First-principles data

1. CaPb₂Te₃ (P-3m1), constrained to the SrPb₂Te₃ lattice: HSE06 hybrid DFT theoretical electronic band gap 1.69 eV
2. C₁₄H₁₂O₈S₄ (P-1): TASK theoretical electronic band gap 1.09 eV
3. Ni₃In (P6₃/mmc), +3% isotropic strain within the (0001) plane: r2SCAN meta-GGA theoretical electronic band gap 0.00 eV; vs measured: unstrained Ni3In (P63/mmc): band gap 0 eV (a metal, no gap)
4. FrCrTe2 (R-3m): TASK theoretical electronic band gap 0.47 eV
5. CoPt₃Al₁₂ (P4/mmm), ε_biax = -2.25% in the (001) plane, all other strains zero: WC theoretical electronic band gap 0.00 eV
6. HfSe₃ (P2₁/m): HSE03 theoretical electronic band gap 0.80 eV; vs measured: band gap 1.02 eV
7. Cd₂PbSiP₄ (I-42m), constrained to the Cd₂PbSiAs₄ lattice: HSE06 hybrid DFT theoretical electronic band gap 0.00 eV
8. Cu₂NiSnO₄ (P2/m), 90° spin spiral: HSE06 hybrid DFT (remark: doubtful: the k-points may have missed a band edge, or a crossing of bands) theoretical electronic band gap 1.94 eV
9. CdCr₂VO₆ (R3), ordered R3 structure with 12% unlike-atom pairs: HSE06 hybrid DFT theoretical electronic band gap 0.00 eV
10. Ti₂Se₃ (R-3m): optB88-vdW theoretical electronic band gap 0.00 eV
11. Mo₅Al₂C₂N (R-3m), constrained to the Ti₅Al₂C₂N lattice: GGA-PBEsol theoretical electronic band gap 0.00 eV
12. orthorhombic MoF₆, ε = +1.5% along [001], all other strain components zero: evGW0@r²SCAN theoretical electronic band gap 8.23 eV
13. Pb2SnZnS4 (P4/mmm): r2SCAN meta-GGA theoretical electronic band gap 0.34 eV
14. CsY₂TlTe₄ (P-6m2), +2.4% isotropic strain within the (0001) plane: HSE06 hybrid DFT theoretical electronic band gap 1.77 eV
15. CoAg₃Au₃In₅ (P3m1): HSEsol theoretical electronic band gap 0.00 eV
16. NbW5Mo (Fmm2), +2.25% biaxial strain in the (001) plane: HSE06 hybrid DFT theoretical electronic band gap 0.00 eV
17. Al₄SeS₃ (P1), constrained to the Ga₄SeS₃ lattice: r²SCAN0 theoretical electronic band gap 2.76 eV
18. BeZnSeTe (Pmm2): DD-r²SCANH+SOC theoretical electronic band gap 2.56 eV
19. Mo₂Se₃Te (R3m): MN15-L theoretical electronic band gap 0.54 eV; vs measured: Mo2Se3Te (alloy, P63/mmc): optical gap 1.42 eV (1 layer, photoluminescence peak)
20. YWO₄ (I4₁/a), P = 3 GPa: GGA-PBEsol theoretical electronic band gap 0.00 eV
21. RuBC (P2₁/m): r2SCAN meta-GGA theoretical electronic band gap 0.00 eV
22. MnNi2Zn (R-3m), on the lattice of MnIr2Zn: PBEsol+DMFT theoretical electronic band gap 0.00 eV
23. Kr (Fm-3m), at 4.5 GPa: HSE06+D3 theoretical electronic band gap 9.05 eV; vs measured: Kr (solid, Fm-3m) at ambient pressure: band gap 11.6 eV (single crystal)
24. stannite-type Cu₂CdSnS₄, -1% [100] uniaxial strain: HSE06 hybrid DFT theoretical electronic band gap 1.25 eV; vs measured: unstrained Cu2CdSnS4 (I-42m): band gap 1.38 eV
25. SnGe2SiS8 (P-4): PBE0-1/3 theoretical electronic band gap 4.77 eV
26. TiNiCu₄Al₂ (Pmmm), +1% isotropic strain within the (010) plane: r2SCAN meta-GGA theoretical electronic band gap 0.00 eV
27. K₂TiBr₄I₂ (C2/m): SCAN theoretical electronic band gap 1.54 eV
28. Tl2RhCl2Br4 (C2/m): PBEsol+DMFT theoretical electronic band gap 0.00 eV
29. HfTaW₂Si₄ (Pmmm): OFR2 theoretical electronic band gap 0.00 eV
30. KTlO (C2/m), -0.8% [100] uniaxial strain: HSE06 hybrid DFT theoretical electronic band gap 1.86 eV
31. B2 CoSi, -1.5% isotropic strain within the (001) plane: r²SCAN-L theoretical electronic band gap 0.00 eV
32. Mo₂Zr₂S₅Te₃ (P3m1), constrained to the Mo₂W₂S₅Te₃ lattice: r²SCAN+rVV10 theoretical electronic band gap 0.00 eV